Simulation summary

r2SCAN meta-GGA predicts that InAl4Te7 [Pmn2_1] has a calculated largest energy gap near the Fermi level of 1.760 eV and a calculated ε(lowest unoccupied) − ε(highest occupied) of 0.000 eV.
r2SCAN meta-GGA gives a neutral Na-on-Bi antisite defect in Na2AcBiSe4 [P2/m] (32 atoms/cell) a calculated largest energy gap near the Fermi level of 2.025 eV and a calculated ε(lowest unoccupied) − ε(highest occupied) of 0.000 eV.
HLE16 gives Te substituting for S (next to 2 Cd and 2 Zn) in Cd3Zn3S2Se4 [Pm] (1 in 4) a calculated largest energy gap near the Fermi level of 1.931 eV and a calculated ε(lowest unoccupied) − ε(highest occupied) of 1.931 eV.
DFT (PBEsol) gives ZrSiC2 [P3m1] a calculated largest energy gap near the Fermi level of 0.843 eV and a calculated ε(lowest unoccupied) − ε(highest occupied) of 0.843 eV.
DFT-LDA gives Ti substituting for Bi (5-fold site) in BiSbSe3 [Pmn21] (1 in 8) a calculated largest energy gap near the Fermi level of 0.620 eV and a calculated ε(lowest unoccupied) − ε(highest occupied) of 0.000 eV.
TM predicts that Bi incorporated on the Si sublattice in thortveitite (Sc2Si2O7) (substitution level 1/8) has a calculated largest energy gap near the Fermi level of 2.518 eV and a calculated ε(lowest unoccupied) − ε(highest occupied) of 0.723 eV.
vdW-DF3-opt1 gives Te incorporated on the S sublattice (site 4 of 4) in In3GaSe2S2 [P3m1] (substitution level 1/12) a calculated largest energy gap near the Fermi level of 0.458 eV and a calculated ε(lowest unoccupied) − ε(highest occupied) of 0.458 eV.
HISS gives the neutral Cl vacancy (2-fold site) in FeCl4 [Cmmm] (40 atoms/cell) (remark: doubtful) a calculated largest energy gap near the Fermi level of 0.636 eV.
DFT (PBEsol) gives S incorporated on the Te sublattice in Rb2TeCl2Br4 [I4/m] (substitution level 1/4) a calculated largest energy gap near the Fermi level of 1.541 eV and a calculated ε(lowest unoccupied) − ε(highest occupied) of 1.541 eV.
HSE06 hybrid DFT predicts that Au incorporated on the Ti sublattice in cubic SrTiO3 [Pm-3m] (12.5% Au doping) (remark: doubtful: the cell's symmetry or starting geometry may have kept it from a lower structure) has a calculated largest energy gap near the Fermi level of 1.340 eV and a calculated ε(lowest unoccupied) − ε(highest occupied) of 0.000 eV. Experimentally, undoped SrTiO3 (Pm-3m) has a band gap of 3.2 eV (298 K).
HSE06 hybrid DFT predicts that Zr incorporated on the vanadium sublattice (site 1 of 2) in InVO4-I (substitution level 1/4) has a calculated largest energy gap near the Fermi level of 2.360 eV, a calculated ε(lowest unoccupied) − ε(highest occupied) of 2.360 eV, a total magnetic moment per cell of 1 μB and a max. atomic spin moment m_s of 0.502 μB.
HSE03 gives Cd incorporated on the Mn sublattice in Cs2MnF5 [P4/mmm] (substitution level 1/4) (remark: not the ground state) a calculated largest energy gap near the Fermi level of 2.908 eV, a calculated ε(lowest unoccupied) − ε(highest occupied) of 2.908 eV, a total magnetic moment per cell of 11 μB and a max. atomic spin moment m_s of 3.441 μB.
DD-r2SCANH gives TaRuFeAl [F-43m] a calculated largest energy gap near the Fermi level of 0.723 eV and a calculated ε(lowest unoccupied) − ε(highest occupied) of 0.723 eV.
r2SCANh predicts that Be incorporated on the In sublattice in CdIn2O4 [I4_1/amd] (substitution level 1/8) has a calculated largest energy gap near the Fermi level of 1.588 eV, a calculated ε(lowest unoccupied) − ε(highest occupied) of 0.000 eV, a total magnetic moment per cell of 1 μB and a max. atomic spin moment m_s of 0.325 μB.
HSE06 hybrid DFT predicts that a neutral Se-on-Cu antisite defect (site 2 of 3) in Cu6MnWSe8 [P-4m2] (32 atoms/cell) has a calculated largest energy gap near the Fermi level of 0.218 eV, a calculated ε(lowest unoccupied) − ε(highest occupied) of 0.218 eV, a total magnetic moment per cell of 7 μB and a max. atomic spin moment m_s of 4.131 μB.
HSEsol gives the neutral Mg vacancy (site 3 of 3) in Mg6VZnO8 [P4/mmm] (32 atoms/cell) a calculated largest energy gap near the Fermi level of 2.605 eV, a calculated ε(lowest unoccupied) − ε(highest occupied) of 2.605 eV, a total magnetic moment per cell of 4 μB and a max. atomic spin moment m_s of 1.612 μB.
r2SCAN+D3(BJ)-ATM gives AgZn3InS5 [P1] a calculated largest energy gap near the Fermi level of 1.730 eV and a calculated ε(lowest unoccupied) − ε(highest occupied) of 1.730 eV.
r2SCAN+rVV10 gives Li incorporated on the Ag sublattice in chalcopyrite AgGaTe2 (substitution level 1/8) a calculated largest energy gap near the Fermi level of 0.950 eV and a calculated ε(lowest unoccupied) − ε(highest occupied) of 0.950 eV. In the lab, undoped AgGaTe2 (chalcopyrite, I-42d) shows a band gap of 1.31 eV (300 K, direct).
HSE06 hybrid DFT predicts that As incorporated on the O sublattice (site 2 of 4) in α-SrTa2O6 (substitution level 1/24) (remark: doubtful) has a calculated largest energy gap near the Fermi level of 1.581 eV. As measured, undoped SrTa2O6 (Pnma) has a band gap of 4.4 eV (powder, diffuse-reflection absorption spectroscopy).
DD-RSH-CAM gives Sn incorporated on the Ge sublattice in chalcopyrite CdGeP2 [I-42d] (substitution level 1/8) a calculated largest energy gap near the Fermi level of 1.442 eV and a calculated ε(lowest unoccupied) − ε(highest occupied) of 1.442 eV. Experimentally, undoped CdGeP2 (chalcopyrite, I-42d) has a band gap of 1.72 eV (298 K, direct).
HSE06 hybrid DFT predicts that N substituting for Se in Ga3AlSeTe5 [Cm] (1 in 5) has a calculated largest energy gap near the Fermi level of 1.366 eV and a calculated ε(lowest unoccupied) − ε(highest occupied) of 0.000 eV.
HSE06 hybrid DFT gives a neutral Cu interstitial defect in Ba2ZrGeO6 [Fm-3m] (40 atoms/cell) a calculated largest energy gap near the Fermi level of 4.073 eV and a calculated ε(lowest unoccupied) − ε(highest occupied) of 0.000 eV.
HSE06 hybrid DFT predicts that delafossite CuAlO2 [R-3m] has a calculated largest energy gap near the Fermi level of 3.478 eV and a calculated ε(lowest unoccupied) − ε(highest occupied) of 3.478 eV.
LAK predicts that Al substituting for Tl (site 1 of 2) in TlInBr3 [R3] (1 in 6) has a calculated largest energy gap near the Fermi level of 1.919 eV and a calculated ε(lowest unoccupied) − ε(highest occupied) of 1.919 eV.